DFT results

compound & symmetry & system & theory & remark & result & expt. \\
\hline
SnTiZr$_2$S$_8$ & P2/m & - & HSE06+D3(BJ) & - & calculated widest gap near the Fermi level 0.557 eV; calculated gap between filled and empty levels 0.557 eV & - \\
Al$_8$As$_5$Sb$_3$ & P1 & $\mathrm{Te_{Sb}}$ defect (site 3 of 3), 1 in 6 & HSE & - & calculated widest gap near the Fermi level 1.671 eV; calculated gap between filled and empty levels 0.000 eV & - \\
SnCd$_2$SiO$_6$ & R3 & - & PBE0 & - & calculated widest gap near the Fermi level 4.079 eV; calculated gap between filled and empty levels 4.079 eV & - \\
γ-PbGe$_4$O$_9$ & - & - & GW (G0W0 from PBEsol) & - & calculated widest gap near the Fermi level 5.218 eV; calculated gap between filled and empty levels 5.218 eV & - \\
Cd$_2$OS & Cmc2$_1$ & neutral $\mathrm{V_{Cd}}$ defect (4-fold site), 32-atom cell & HSE & doubtful: the run may have ended in a false, metastable or unconverged electronic or spin state & calculated widest gap near the Fermi level 1.161 eV; calculated gap between filled and empty levels 0.000 eV & - \\
Cs$_4$Cl$_3$Br & Pm-3m & - & PBEsol+D3(BJ) & - & calculated widest gap near the Fermi level 4.534 eV; calculated gap between filled and empty levels 4.534 eV & - \\
VNbO$_5$ & Pnma & - & HSE & - & calculated widest gap near the Fermi level 3.272 eV; calculated gap between filled and empty levels 3.272 eV & - \\
Zn$_2$SiO$_4$ & R-3 & $\mathrm{Mg_{Zn}}$ defect (site 1 of 2), 1 in 12 & r²SCAN & - & calculated widest gap near the Fermi level 3.587 eV; calculated gap between filled and empty levels 3.587 eV & undoped Zn2SiO4 (willemite, R-3): band gap 5.4 eV \\
CdCu$_2$GeTe$_4$ & I-42m & $\mathrm{Mo_{Cd}}$ defect, 1 in 5 & HSE & doubtful & calculated widest gap near the Fermi level 0.411 eV; net spin moment of the cell 2 μB & - \\
Ca3SiO & Imma & Cd substituting for Ca (11-fold site), 16.7% Cd & M06-SX & - & calculated widest gap near the Fermi level 0.484 eV; calculated gap between filled and empty levels 0.484 eV & undoped Ca3SiO (Imma): band gap 0.87 eV (powder, diffuse reflectance) \\
AuMnO$_3$ & P-1 & $\mathrm{H_{O}}$ defect (next to 1 Au and 2 Mn), 1 in 18 & HISS & not the ground state & calculated widest gap near the Fermi level 2.668 eV; calculated gap between filled and empty levels 2.668 eV; net spin moment of the cell 25 μB; largest spin moment on one atom 4.274 μB & - \\
Zn$_2$Cd$_3$S$_4$Te & Imm2 & neutral $\mathrm{Zn_{Cd}}$ defect (site 1 of 3), 30-atom cell & TM & - & calculated widest gap near the Fermi level 0.605 eV; calculated gap between filled and empty levels 0.605 eV & - \\
LiCl$_2$ & P-1 & neutral $\mathrm{V_{Cl}}$ defect (1-fold site), 24-atom cell & PBE0 & doubtful & calculated widest gap near the Fermi level 3.391 eV & - \\
MgTa2S4 & Imm2 & neutral S-on-Mg antisite, 35-atom cell & HLE17 & - & calculated widest gap near the Fermi level 0.943 eV; calculated gap between filled and empty levels 0.000 eV & - \\
AlGa$_5$P$_4$As$_2$ & Pm & $\mathrm{Si_{P}}$ defect (site 1 of 4), 1 in 8 & HSE & - & calculated widest gap near the Fermi level 1.559 eV; calculated gap between filled and empty levels 0.000 eV & - \\
BiAuK$_2$ & Cmcm & - & GGA-PBEsol & - & calculated widest gap near the Fermi level 0.887 eV; calculated gap between filled and empty levels 0.887 eV & - \\
Ga$_5$P$_3$As$_2$ & Imm2 & neutral $\mathrm{V_{Ga}}$ defect (next to 3 As and 1 P), 50-atom cell & PBEsol+D3 & doubtful: the moment doesn't fit the electron count, so bands are partly filled on this k-mesh & calculated widest gap near the Fermi level 0.883 eV; calculated gap between filled and empty levels 0.000 eV & undoped GaAs0.4P0.6 (alloy, F-43m): band gap 2.1 eV (300 K) \\
NaSrLaF6 & P3 & neutral F vacancy (next to 8 F, 2 La, 1 Na and 1 Sr), 27-atom cell & HSE & - & calculated widest gap near the Fermi level 6.591 eV; calculated gap between filled and empty levels 1.607 eV; net spin moment of the cell 1 μB; largest spin moment on one atom 0.062 μB & - \\
Ti$_3$Si$_5$C$_8$ & Cm & - & HSE & - & calculated widest gap near the Fermi level 2.081 eV; calculated gap between filled and empty levels 2.081 eV & - \\
Ga$_3$P$_2$As & P3m1 & neutral $\mathrm{Ga_{i}}$ defect, 48-atom cell & GGA-PBEsol & - & calculated widest gap near the Fermi level 0.771 eV; calculated gap between filled and empty levels 0.000 eV & - \\
Al$_2$Ga$_3$As$_4$Sb & Cm & - & DFT-LDA & - & calculated widest gap near the Fermi level 0.562 eV; calculated gap between filled and empty levels 0.562 eV & - \\
cubic Hf$_3$N$_4$ & I-43d & $\mathrm{Pt_{Hf}}$ defect, 1 in 12 & PBE0-1/3 & - & calculated widest gap near the Fermi level 2.799 eV; calculated gap between filled and empty levels 2.799 eV & undoped Hf3N4 (cubic Th3P4 type, I-43d): band gap 1.8 eV (nearly direct; spectroscopy combined with theory, soft X-ray spectroscopy) \\
Al$_3$Ga$_2$InP$_6$ & P-4m2 & - & MVS & - & calculated widest gap near the Fermi level 2.106 eV; calculated gap between filled and empty levels 2.106 eV & - \\
Sn$_2$PbS$_2$Se & P2$_1$ & neutral $\mathrm{Se_{S}}$ defect, 24-atom cell & HSE & - & calculated widest gap near the Fermi level 0.373 eV; calculated gap between filled and empty levels 0.373 eV & - \\
Ca3ZnO4 & Pmn21 & - & GW (G0W0 from PBEsol) & - & calculated widest gap near the Fermi level 3.989 eV; calculated gap between filled and empty levels 3.989 eV & - \\
Rb$_2$TeO$_4$ & I4/mmm & neutral $\mathrm{V_{Rb}}$ defect, 35-atom cell & HSE & - & calculated widest gap near the Fermi level 2.563 eV; calculated gap between filled and empty levels 0.000 eV; net spin moment of the cell 1 μB; largest spin moment on one atom 0.102 μB & - \\
ZrS2Br2 & - & neutral Zr vacancy in a sheet, 30-atom cell & r²SCAN & - & calculated widest gap near the Fermi level 1.782 eV; calculated gap between filled and empty levels 0.151 eV & - \\
Ti$_3$HfSi$_2$C$_6$ & P3m1 & - & GW (G0W0 from r2SCAN) & - & calculated widest gap near the Fermi level 1.226 eV; calculated gap between filled and empty levels 1.226 eV & - \\
In7AlP2Sb6 & Pm & Ti substituting for In (site 3 of 7), 1 in 14 & HSE & - & calculated widest gap near the Fermi level 0.286 eV; calculated gap between filled and empty levels 0.286 eV; net spin moment of the cell 1 μB; largest spin moment on one atom 0.913 μB & - \\
SiSe$_2$ & P2$_1$/c & $\mathrm{Pd_{Si}}$ defect (site 2 of 2), 1 in 8 & HSE06+D3(BJ) & doubtful: this method may have relaxed the cell to another structure than the given one & calculated widest gap near the Fermi level 1.039 eV; calculated gap between filled and empty levels 1.039 eV & undoped SiSe2 (phase not stated): band gap 2.4 eV \\
Cd2Zn3S3Se2 & R3m & Al substituting for Cd (next to 4 S), 12.5% Al & r²SCAN & - & calculated widest gap near the Fermi level 1.085 eV; calculated gap between filled and empty levels 0.000 eV & - \\
B$_6$P$_3$AsSb$_2$ & Cm & - & HSE & - & calculated widest gap near the Fermi level 1.208 eV; calculated gap between filled and empty levels 1.208 eV & - \\